Simulation summary

At the r2SCAN+rVV10 level, PtTaF6 (space group C2/m, No. 12) (remark: doubtful: two programs disagree under rev-vdW-DF2) shows a lattice parameter along the a axis of 8.089 Å. At the PBEsol level, PdNi2 (space group C2/m, No. 12) shows a mean Pd-site bond distance (CN = 12) of 2.591 Å. At the optB88-vdW level, Nb3InO9 (space group P6mm, No. 183) shows a N(E) within ~0.4 eV of E_F of 0.434 states/eV per atom. At the PBEsol level, Ta2Mo3 (space group C2/m, No. 12) shows a N(E) within ~0.2 eV of E_F of 0.544 states/eV per atom. At the r2SCAN level, MoCrSb4 (space group Cm, No. 8) shows a shortest Cr–X distance (X in the first shell) of 2.733 Å and a longest center-to-vertex distance in the Cr coordination polyhedron of 3.054 Å. At the r2SCAN level, Ni3CuAl2 (space group P3m1, No. 156) shows a N(E) within ~0.2 eV of E_F of 0.675 states/eV per atom. At the PBEsol level, Mn2Ga5 (space group P4/mbm) (+3.6% biaxial strain in the (110) plane) shows a lattice parameter along the a axis of 8.736 Å, a lattice parameter c of 2.744 Å, a density of 7.282 g/cm^3, a ⟨d_NN⟩ of 2.603 Å, a shortest Ga–X distance (X in the first shell) of 2.557 Å and a longest center-to-vertex distance in the Ga coordination polyhedron of 2.913 Å. In the lab, unstrained Mn2Ga5 (P4/mbm) shows a = 8.859, c = 2.709 Å (293 K, diffraction). According to r2SCAN, SrZnO2 (space group Cmcm, No. 63) has a lattice parameter along the a axis of 3.346 Å, a b lattice parameter of 11.39 Å, a lattice parameter c of 5.782 Å, a density of 5.576 g/cm^3 and a ⟨d_NN⟩ of 2.119 Å.